Computed values

According to DFT-PBE, the (11-20) surface of wurtzite AlP (P63mc) (11.7 Å film) has an electron affinity of 3.9 eV. At the DFT-PBEsol level, the (11-20) surface of NaYbS2 (R-3m, #166) (film 7.7 angstroms in thickness) (remark: 4f levels left out) shows an electron affinity of 2.6 eV. At the DFT-PBE level, the (110) surface of rock-salt PbTe (film 18.2 angstroms in thickness) shows an electron affinity of 3.7 eV. Experimentally, PbTe (Fm-3m) has an electron affinity of 4.6 eV (photoemission). According to DFT-PBEsol, the (010) surface of GaAl2As3 (Imm2, #44) (film 12.1 angstroms in thickness) has an electron affinity of 4.2 eV. At the PW91 level, the (11-20) surface of InGaPAs (R3m, #160) (film 8.1 angstroms in thickness) shows an electron affinity of 3.8 eV. According to r2SCAN+rVV10, the (10-10) surface of wurtzite GaN (film 11.2 angstroms in thickness) has an electron affinity of 4.2 eV. In experiments on it, the electron affinity is 4.06 eV ((10-10) face, scanning tunnelling spectroscopy in vacuum). According to DFT-PBE, the (11-20) surface of In2NP (P3m1, #156) (film 3.9 angstroms in thickness) has an electron affinity of 3.8 eV. According to DFT (LDA), the (0001) surface of β-Si3N4 (film 5.8 angstroms in thickness) has an electron affinity of 4.1 eV. Measurements on Si3N4 (amorphous) find an electron affinity of 2.1 eV. According to DFT-PBEsol, the (100) surface of GeSiO4 (Cmmm, #65) (film 12.3 angstroms in thickness) has an electron affinity of 5.7 eV. At the DFT (LDA) level, the (010) surface of Zn2CdHg3Te6 (Cm, #8) (film 6.7 angstroms in thickness) shows an electron affinity of 3.5 eV. At the HSE06@PBE level, a sheet of α-GeSe (Pnma) (1 layer) shows an electron affinity of 3.3 eV. Experimentally, GeSe (Pnma) has an electron affinity of 4.27 eV (ionisation energy less the band gap). According to PBE0@PBE, the (001) surface of Mg2ZnO3 (I4/mmm, #139) (film 6.3 angstroms in thickness) has an electron affinity of 1.8 eV.